Computed values

formula  space group  case  experiment  theory  result
ordered In0.5GaAl0.5S3  Cm, monoclinic  -  -  GGA-PBEsol  calculated energy gap 1.02 eV
Ga3P2As  P3m1, trigonal  -  -  MACE-MPA-0 (machine-learned potential)  volume 21.8 Å3/atom
GaTe  -  sheet  -  DFT-LDA  electron affinity χ 3.83 eV
MoSiC2  P-4m2  +3% biaxial strain in the (001) plane  -  PET-OMAD-S (machine-learned potential)  elastic strain energy 12.73 meV/atom; average of the two in-plane principal stresses (tension taken as positive) 5.804 GPa
WCo3  P63/mmc, hexagonal  lattice fixed to that of WRu3  -  PW91  magnetic moment per atom 0.36 μ_B/atom
HfPtSe4  P2/m, monoclinic  -  -  PBE+D3(BJ)  volume 22.4 Å3/atom
beta-NaFeO2-type magnesium silicon nitride  -  +2.4% (010) biaxial strain, out-of-plane dimension fixed  unstrained MgSiN2 (Pna21): static permittivity = 10 (powder)  GGA-PBEsol  εs 9.4
Ru2HgSi  P4/mmm  -1.2% uniaxial strain along [110]  -  GGA-PBEsol  average strain perpendicular to the loading direction 0.445 %